cubic TiMoCoNi (F-43m) was studied in PET-OMat-S (machine-learned potential), where its formation energy equals -0.1 eV per atom.
Experimentally, CdTiO3 (R-3) has a formation enthalpy of -1231 kJ/mol, or -2.551 eV/atom (298 K, Barin's thermochemical tables). Within SevenNet-l3i5 (machine-learned potential), CdTiO3 (R32) is found to have a formation energy of -2.2 eV per atom.
Within PET-MAD-S 1.6 (machine-learned potential), trigonal InAlAsSb (P3m1) is found to have a formation energy of -0.3 eV per atom.
Within r²SCAN, Sn2CSi5 (Cmm2) is found to have a formation energy of 0.4 eV per atom.
trigonal NiCo2Sn2 (P3m1) was studied in LAK (remark: doubtful: it includes the strain energy of another functional's geometry), where its formation energy equals 0.4 eV per atom.
trigonal Zr2Se3Te (P3m1) was studied in r²SCAN (remark: doubtful: it includes the strain energy of another functional's geometry), where its formation energy equals -1.3 eV per atom.
Within SCAN, hexagonal CuCd4As3 (P-6m2) (remark: doubtful: it includes the strain energy of another functional's geometry) is found to have a formation energy of 0.1 eV per atom.
Within GGA-PBE, triclinic YSc2AlN4 (P1) (remark: doubtful: it includes the strain energy of another functional's geometry) is found to have a formation energy of -1.5 eV per atom.